Computed values

At the PET-OMat-S (machine-learned potential) level, orthorhombic Mn₅Sn (Cmmm, orthorhombic) shows a heat of formation of 0.1 eV/atom. According to GW (G0W0@HSE06), monoclinic CaK₂S₄Ti (P2/m, monoclinic) has a calculated electronic band gap of 2.1 eV. According to GGA-PBEsol, monoclinic GeSi₃Ti₂W₂ (Pm, monoclinic) has an electronic DOS in a window of about ±0.2 eV centered on the Fermi energy of 0.437 states/eV per atom, a G_VRH of 89.84 GPa, a polycrystalline Young's modulus (Hill) of 230.9 GPa, a polycrystalline Poisson's ratio ν (Hill average) of 0.285, a longitudinal wave velocity of the polycrystalline aggregate of 5.866 km/s and a polycrystalline shear wave velocity of 3.216 km/s. At the r²SCAN level, pyrite-type silicon diarsenide (Pa3̄, cubic) shows a unit-cell edge length a of 6.057 Å, a ρ of 5.318 g/cm³ and an avg. NN distance rNN of 2.447 Å. In the lab, it shows a = 6.023 Å (diffraction). In the lab, SiAs2 (Pbam) shows a density of 4.3 g/cm³. According to GGA-PBEsol, tetragonal Al₂LaSiZn (I4mm, tetragonal) has an elastic constant C33 of 127.2 GPa, an elastic constant C44 of 56.27 GPa, a direction-averaged Drude plasma frequency of 5.001 eV, a ħω_p,ab of 4.622 eV, a Drude ħω_p (c-axis component) of 5.683 eV and a bulk resistivity × MFP, directional mean of 12.48 10⁻¹⁶ Ω m². At the GGA-PBEsol level, monoclinic GeMgO₈P₂ (C2/m, monoclinic) shows an atomic volume of 11 Å³/atom. According to GGA-PBEsol, TlPbTeBr (R3m) (on the lattice of TlPbTeCl) (remark: doubtful) has a direction-averaged optical dielectric constant of 11.22 and a n_avg (long-wavelength limit, mean over directions) of 3.350. At the r²SCAN level, cubic Be₄OSe₃ (P4̄3m, cubic) (-2% uniaxial strain along [110]) (remark: without LO-TO splitting) shows a top zone-centre optical mode of 668 1/cm.